Calculated properties

Calculations on a (110)-oriented ordered In₀.₅Al₀.₅N surface (I4̄2d, #122) (thickness t = 10.0 Å) with rev-vdW-DF2 yield an electron affinity of 4.49 eV.

Calculations on the (110) surface of MoCoSi (F-43m) (7.8 Å film) with DFT-PBE yield an electron affinity of 4.70 eV.

Calculations on a (010)-oriented SbPO₄ surface (P2₁/m, #11) (thickness t = 14.6 Å) with DFT-r2SCAN yield an electron affinity of 2.90 eV.

With DFT (LDA), we obtain for a (010)-oriented ordered ZnS₀.₇₅Se₀.₂₅ surface (Cm, #8) (thickness t = 9.8 Å) an electron affinity of 3.93 eV.

With PBE+D3(BJ), we obtain for a (001)-oriented rock salt ZnO surface (Fm3̄m, #225) (thickness t = 6.4 Å) an electron affinity of 4.27 eV. In the lab, ZnO (P63mc) shows an electron affinity of 4.2 eV (approximate).

With optB88-vdW, we obtain for a 2D form of AlB₃P₄ (C2/m, #12) (2-layer stack) an electron affinity of 5.20 eV.

With PBEsol+D3, we obtain for a (112̄0)-oriented hexagonal La₂O₂S surface (thickness t = 8.0 Å) an electron affinity of 1.55 eV.

Calculations on a (001)-oriented ordered Hf₀.₅Zr₀.₅O₂ surface (P2₁/c, #14) (thickness t = 10.7 Å) with HSE03 yield an electron affinity of 2.60 eV.

With DFT-HSE06, we obtain for a (111)-oriented vacancy-ordered double perovskite Cs₂TiCl₆ surface (thickness t = 5.9 Å) an electron affinity of 3.83 eV.

Calculations on a sheet of Sc2Se2Te (R3m) (3 layers) with DFT (LDA) (remark: doubtful) yield an electron affinity of 5.62 eV.

Calculations on a (112̄0)-oriented CaMgTe₂ surface (P3m1, #156) (thickness t = 11.8 Å) with DFT-HSE06 yield an electron affinity of 2.60 eV.

Calculations on the (100) surface of MgZn4O5 (C2/m) (4.3 Å film) with DFT-r2SCAN yield an electron affinity of 4.87 eV. As measured, Zn0.8Mg0.2O (P63mc) has an electron affinity of 3.7 eV (film, UPS and UV-vis Tauc gap).

Calculations on a (101̄0)-oriented Na₂LiGa₃S₃Se₃ surface (P31m, #157) (thickness t = 5.6 Å) with DFT-PBEsol (remark: doubtful: the cells may differ in a second way, such as a distortion that only some of them made, so their differences needn't come from the stated change) yield an electron affinity of 3.26 eV.

Calculations on a (101̄1)-oriented rhombohedral In₂O₃ surface (thickness t = 6.9 Å) with DFT-PBEsol yield an electron affinity of 6.48 eV. Measurements on In2O3 (Ia-3) find an electron affinity of 4.5 eV.

With DFT-PBE, we obtain for a (010)-oriented GaAl₂P₃ surface (Imm2, #44) (thickness t = 5.8 Å) an electron affinity of 4.96 eV.

With DFT (LDA), we obtain for a 2D form of MoSeTe (P3m1, #156) (1L) (remark: doubtful) an electron affinity of 4.25 eV.